Calculated properties

In₂TeP [No. 74], at 4 GPa; r²SCAN+D3(BJ); theoretical E_g 0.00 eV
Cd₂ZnTe₃ [No. 8], -1% uniaxial strain along [001]; mBJ; theoretical E_g 1.73 eV
Bi₂S₂Se [No. 164]; DFT-LDA; theoretical E_g 0.00 eV
MgCd2ZnO4 [P3m1]; GGA-PBEsol (remark: doubtful: the gap is so narrow that the bands may be crossed or inverted); theoretical E_g 0.09 eV
ScTlS₂ [No. 194]; GW (G0W0 from PBE); theoretical E_g 1.49 eV [lab value: band gap = 1.51 eV (optical)]
CaBe2Ge2-type LaNi₂As₂; r2SCAN meta-GGA; theoretical E_g 0.00 eV
In₃GaP₂As₂ [No. 115]; HSE03; theoretical E_g 0.89 eV
YScInN₃ [No. 156]; GW (G0W0 from PBE); theoretical E_g 1.97 eV
L11 CoPt [R-3m], spins alternating (11-20) planes; GGA-PBEsol; theoretical E_g 0.00 eV [lab value: CoPt (P4/mmm): band gap = 0 eV (metallic, no gap)]
Ge3Si13 [Pm], +1.5% biaxial strain in the (001) plane, other dimensions held; PBE0@PBE; theoretical E_g 1.75 eV
LaPb₂TaO₆ [No. 148], +3.6% shear strain between [11-20] and [0001]; HSE06@PBE; theoretical E_g 3.89 eV
Y3Sc2In3N8 [Pm], +3% uniaxial strain along [010], other dimensions held; TPSS; theoretical E_g 1.14 eV
Sc₂InGaS₆ [No. 164]; PW91; theoretical E_g 0.37 eV
t-zirconia, +1.5% uniaxial strain along [110]; HSE06@PBE; theoretical E_g 5.96 eV [lab value: unstrained ZrO2 (tetragonal, P42/nmc): band gap = 5.8 eV]
GaAlNP [P3m1]; HSE06 hybrid DFT; theoretical E_g 0.00 eV
K2NiF4-type Ba₂ZrS₄, -1% biaxial strain in the (001) plane; HSE06@PBE; theoretical E_g 1.64 eV
cubic BaTiO3 [Pm-3m], +3.6% shear strain between [001] and [110]; HSE06 hybrid DFT; theoretical E_g 3.08 eV [lab value: unstrained BaTiO3 (Pm-3m): band gap = 3.41 eV (thermal gap from high-temperature equilibrium conductivity (above 600 C), conductivity minimum vs PO2)]
Ge₄SSe₂Te [No. 6], -0.75% uniaxial strain along [100]; PBE0@PBE; theoretical E_g 1.75 eV
SnGeSi₆ [No. 6], -0.75% uniaxial strain along [010]; rSCAN; theoretical E_g 0.32 eV
CdHgSe₂ [No. 115]; B3LYP; theoretical E_g 1.02 eV
Sc2GaAl3N6 [P3m1]; GW (G0W0 from PBE); theoretical E_g 2.35 eV
γ-germanium nitride [No. 227]; GGA-PBEsol; theoretical E_g 2.10 eV
GeSiCSn [No. 156]; LAK; theoretical E_g 0.00 eV
LaFeO3 [Pm-3m], at 3 GPa; WC; theoretical E_g 0.00 eV
HfSiGeO₆ [No. 3]; DFT-LDA; theoretical E_g 4.37 eV
Ge₃Si [No. 160]; r2SCAN meta-GGA; theoretical E_g 0.63 eV
ferruccite (sodium tetrafluoroborate) [No. 63], +2% biaxial strain in the (001) plane, other dimensions held; GGA-PBE; theoretical E_g 7.68 eV
MnFe [Pm-3m]; revTPSS; theoretical E_g 0.00 eV
Co2GeSi [Pmn21]; DFT-LDA; theoretical E_g 0.00 eV
V₂SiO₂, two-dimensional crystal; GGA-PBEsol; theoretical E_g 0.00 eV
LiCoSc₂ [No. 225], on the lattice of LiRhSc2; DFT-LDA; theoretical E_g 0.00 eV
HfGe₃O₈ [No. 71]; GGA-PBE; theoretical E_g 1.36 eV